Crystal & Symmetry & System & Functional & Remark & Computed minimum direct band gap [eV] & lab value \\
\hline
cubic Ba$_2$TiSnO$_6$ & Fm$\bar{3}$m & - & HSEsol & - & 4.310 & - \\
orthorhombic AlB$_3$N$_4$ & Pmm2 & - & rev-vdW-DF2 & - & 3.050 & - \\
monoclinic ordered RbAuI$_{2.5}$Cl$_{0.5}$ & Cm & -1% biaxial strain in the (100) plane & PBEsol & - & 0.391 & - \\
orthorhombic P$_2$Se$_5$ & Fdd2 & +2.4% biaxial strain in the (100) plane, other dimensions held & HSE06 & - & 1.359 & - \\
CdZnS2 & P3m1 & on the lattice of CdZnSe2 & HSE06@PBE & - & 1.996 & - \\
half-Heusler TiPtGe & F-43m & - & HSE06 & - & 2.608 & - \\
ferroelectric orthorhombic HfO$_2$ & - & - & RPBE & - & 4.650 & HfO2 (phase not stated): smallest direct gap 5.9 eV \\
Ca3SbN & Pm-3m & -1% uniaxial strain along [110] & HSE06@PBE & - & 1.278 & - \\
trigonal CdHgZnS$_3$ & P3m1 & - & PBE0@PBE & - & 2.225 & - \\
CdZnSSe & P3m1 & -1.6% uniaxial strain along [0001] & HSE06@PBE & - & 1.628 & Cd0.5Zn0.5S0.5Se0.5 (wurtzite, P63mc): band gap 2.45 eV (film, 300 K, optical transmission) \\
CuPt-ordered Ga$_{0.5}$Al$_{0.5}$As & - & +2% biaxial strain in the (0001) plane & PBE & - & 0.303 & - \\
ZrTi3O8 & P-4m2 & -1.2% biaxial strain in the (001) plane & PW91 & - & 2.308 & - \\
tetragonal SnO$_2$ & P4$_2$/nmc & - & HSE06@PBE & - & 2.365 & SnO2 (P42/mnm): band gap 3.6 eV (n-type) \\
monoclinic ordered In$_{0.5}$Ga$_{0.5}$AlO$_3$ & Cm & -1% biaxial strain in the (001) plane & HSE06@PBE & - & 4.563 & - \\
Sn2Ge2SSe3 & Pm & - & r²SCAN+rVV10 & - & 1.174 & - \\
trigonal MoSTe & P$\bar{3}$m1 & -3% biaxial strain in the (0001) plane & HSE06 & - & 1.732 & - \\
GaY3N4 & P-43m & - & PBE0 & - & 2.229 & - \\
orthorhombic YInAlN$_3$ & Imm2 & - & HSE06@PBE & - & 2.494 & - \\
orthorhombic La$_2$Ti$_2$O$_7$ & Cmc2$_1$ & - & HSE06 & - & 4.609 & La2Ti2O7 (monoclinic perovskite, P21): band gap 3.8 eV \\
monoclinic BiScAl$_2$O$_6$ & P2$_1$/c & - & PBE0+D3(BJ) & - & 3.675 & - \\
monoclinic BaZnOSe & Pm & - & HSE06 & - & 1.936 & - \\
ZnSnO3 & C2/m & - & r2SCAN & - & 2.252 & ZnSnO3 (R-3): optical gap 3.7 eV (at an unstated temperature, by optical absorption) \\
orthorhombic ordered Mg$_{0.5}$Zn$_{0.5}$F$_2$ & Cmmm & -2.25% biaxial strain in the (001) plane & revPBE & - & 5.013 & - \\
scheelite-type NaO4I & I41/a & +3% biaxial strain in the (001) plane, other dimensions held & HSE06@PBE & - & 4.005 & - \\
MgHgSe2 & R3m & +2% biaxial strain in the (10-10) plane, other dimensions held & LDA & doubtful: the gap is so narrow that the bands may be crossed or inverted & 0.086 & - \\
orthorhombic ordered Sn$_{0.75}$Si$_{0.25}$O$_2$ & Cmmm & - & HSE06 & - & 3.086 & - \\
NaLiB2F8 & Amm2 & +1% biaxial strain in the (010) plane & HSE06@PBE & - & 10.62 & - \\
monoclinic ordered Ga$_{0.5}$Al$_{0.5}$As$_{0.5}$P$_{0.5}$ & Pm & -4.5% uniaxial strain along [010], other dimensions held & GLLB-SC & - & 1.716 & - \\
Sr2AlNbO6 & P4/mmm & - & TPSS & - & 1.196 & - \\
O3-NaScO$_2$ & - & +3% biaxial strain in the (0001) plane, other dimensions held & GW (G0W0@PBEsol) & - & 6.451 & - \\
InGaAlP3 & P3m1 & - & LDA & - & 1.002 & - \\
tetragonal HfGeO$_4$ & P$\bar{4}$m2 & at 3 GPa & GW (G0W0@PBEsol) & - & 2.627 & - \\